Computed values

When SnSi7 in I-42m (-3% biaxial strain in (001), no Poisson relaxation) is calculated with HSE03, the calculated VBM–CBM gap is 0.6 eV. We ran HSE06 on ZnGa2SiN4 in I-42m (in the unit cell of ZnIn2SiN4) and found that its calculated VBM–CBM gap is 2.6 eV. We ran HSE06 on MoWGe2Si2 in Cmmm and found that its calculated VBM–CBM gap is 0.0 eV. We ran ωB97X on Li3AuSe2 in R-3c and found that its calculated VBM–CBM gap is 7.6 eV. We ran HSE06 on NiCu2 in P-3m1 and found that its calculated VBM–CBM gap is 0.0 eV. As measured, In2S3 (beta, tetragonal, I41/amd) has a band gap of 2.0 eV (single crystal, optical absorption). When In2S3 in R-3c is calculated with r2SCAN0, the calculated VBM–CBM gap is 2.4 eV. When Mg2Cd3S5 in R-3m (+1% biaxial strain in the (10-10) plane) is calculated with HSE06, the calculated VBM–CBM gap is 2.0 eV. When Nb2TiSiC4 in P3m1 is calculated with HSE06, the calculated VBM–CBM gap is 0.0 eV. We ran HISS+SOC on MgMo2Si2 in P4/mbm and found that its calculated VBM–CBM gap is 0.0 eV. When RbLi2AsBr6 in R-3 is calculated with HSE06, the calculated VBM–CBM gap is 3.9 eV. When InAl3P2Sb2 in R3m (+1.5% biaxial strain in (0001), no Poisson relaxation) is calculated with r2SCAN0, the calculated VBM–CBM gap is 2.0 eV. When K3ScCl6 in R-3 is calculated with r2SCAN, the calculated VBM–CBM gap is 4.7 eV.